First-principles data

When IrInO<sub>4</sub> in P2<sub>1</sub>/c, #14 is calculated with r2SCANh, the volume is 12 Å³ per atom. We ran r2SCANh on Sn(PO4)(OH) in P-1 and found that its volume is 12 Å³ per atom. When MnAg<sub>6</sub>Cl<sub>12</sub> in R-3, #148 is calculated with r2SCAN+rVV10, the volume is 22 Å³ per atom. We ran r²SCAN on PdCu4 in Cmmm and found that its volume is 12 Å³ per atom. As measured, PdCu4 (P42/m) has a volume of 12.44 Å³/atom (diffraction). When HgKSb in P6<sub>3</sub>/mmc, #194 is calculated with r2SCAN+rVV10, the volume is 33 Å³ per atom. When Sn<sub>2</sub>InS<sub>4</sub> in Cmmm, #65 is calculated with r2SCAN+rVV10, the volume is 24 Å³ per atom. We ran r²SCAN on TaYB<sub>4</sub> in Pbam, #55 and found that its volume is 11 Å³ per atom. When NdCuTe2 in P21/c is calculated with r²SCAN, the volume is 27 Å³ per atom. When ZnAg<sub>2</sub>SiSe<sub>4</sub> in I-4, #82 is calculated with r2SCANh, the volume is 24 Å³ per atom. We ran r2SCAN+U on ilmenite-type MnZnO<sub>3</sub> and found that its volume is 10 Å³ per atom. We ran r²SCAN on SmMn6Ge6 in P6/mmm and found that its volume is 15 Å³ per atom. When Zn<sub>3</sub>Ti<sub>3</sub>N in Fd-3m, #227 is calculated with r²SCAN, the volume is 13 Å³ per atom. We ran r2SCAN+D4 on silicon monoselenide in Cmc2<sub>1</sub>, #36 and found that its volume is 25 Å³ per atom. When Ga2BiAs in P-4m2 is calculated with r2SCAN+rVV10, the volume is 27 Å³ per atom. We ran r²SCAN on stannite HgCu<sub>2</sub>SiTe<sub>4</sub> in I-42m, #121 and found that its volume is 28 Å³ per atom. We ran r²SCAN on PtNi<sub>8</sub>Ca<sub>3</sub> in R-3m, #166 and found that its volume is 15 Å³ per atom. We ran r2SCAN+rVV10 on Sn<sub>2</sub>InI<sub>5</sub> in I4/mcm, #140 and found that its volume is 37 Å³ per atom. When Bi<sub>3</sub>BaO<sub>6</sub> in R-3, #148 is calculated with r2SCAN+rVV10, the volume is 17 Å³ per atom. When ScCuS<sub>2</sub> in R-3m, #166 is calculated with HSE, the volume is 22 Å³ per atom. In experiments on ScCuS2 (P3m1), the volume is 18.40 Å³/atom (diffraction). We ran HSE on RbSb in P212121 and found that its volume is 44 Å³ per atom. In the lab, it shows a volume of 42.17 Å³/atom (diffraction). We ran r²SCAN on Mn<sub>2</sub>Cu<sub>3</sub>Ca<sub>4</sub>O<sub>4</sub>S<sub>4</sub> in Ibam, #72 and found that its volume is 15 Å³ per atom. When SnHgTl<sub>2</sub>Se<sub>4</sub> in I-42m, #121 is calculated with r2SCAN+rVV10, the volume is 28 Å³ per atom. We ran r2SCAN+rVV10 on PbCaTe<sub>2</sub> in P4/mmm, #123 and found that its volume is 33 Å³ per atom. When double perovskite NbLa<sub>2</sub>LiO<sub>6</sub> is calculated with r²SCAN, the volume is 13 Å³ per atom. We ran r²SCAN on chromium(III) tantalate in I4<sub>1</sub>md, #109 and found that its volume is 11 Å³ per atom. When lead chromate oxide in C2/m, #12 is calculated with r²SCAN, the volume is 16 Å³ per atom. Measurements on it find a volume of 16.27 Å³/atom (293 K, diffraction). When Ag2InGaTe4 in I-4 is calculated with r²SCAN, the volume is 32 Å³ per atom. We ran r²SCAN on rhombohedral nickel subselenide in R32, #155 and found that its volume is 15 Å³ per atom. As measured, it has a volume of 15.22 Å³/atom (diffraction). When Mn<sub>4</sub>Dy<sub>3</sub>SrSi<sub>4</sub> in P4mm, #99 is calculated with r²SCAN, the volume is 20 Å³ per atom. When Hf5C4N in C2/m is calculated with r²SCAN, the volume is 12 Å³ per atom. We ran r²SCAN on Ti3Sn in Cmcm and found that its volume is 18 Å³ per atom. We ran rev-vdW-DF2 on PtTe in R-3m, #166 and found that its volume is 23 Å³ per atom. Measurements on it find a volume of 22.65 Å³/atom (diffraction).